Within vdW-DF-cx, fcc palladium is found to have a net spin moment of 0.1 μ_B/atom.
Experiment gives Sb (R-3m) a bulk modulus of 38.3 GPa (measurement temperature between 1 and 300 K). Within revPBE+D3, rhombohedral antimony is found to have a bulk modulus B0 of 51 GPa.
LaNiO2 [P4/mmm] was studied in r2SCAN+rVV10, where its bulk modulus B0 equals 165 GPa.
LiMgVO4 [Cmcm] was studied in revPBE, where its optical dielectric constant equals 3.51.
RbY(TeO3)2 [Pnma] was studied in DFT-HSE06, where its E_f equals -1.9 eV atom⁻¹.
As measured, K2O2 (Cmce) has a = 6.736, b = 7.001, c = 6.479 Å (diffraction, on the paper's own axes). Within DFT-PBE, K2O2 [Cmce] is found to have a length of lattice vector a of 6.809 Å, a lattice parameter b of 7.055 Å and a lattice parameter c of 6.557 Å.
As measured, YbVO4 (I41/amd) has an optical gap of 3.79 eV (at an unstated temperature, by optical absorption, on a single crystal). Within r2SCANh, YbVO4 [I41/amd] is found to have a calculated Eg (direct) of 3.17 eV.
Measurements on FeSiO3 (Pbca) find a bulk modulus of 101 GPa (295 K, Voigt-Reuss-Hill average of measured elastic constants). FeSiO3 (ferrous metasilicate) [Pbca] was studied in revPBE, where its bulk modulus B0 equals 87 GPa.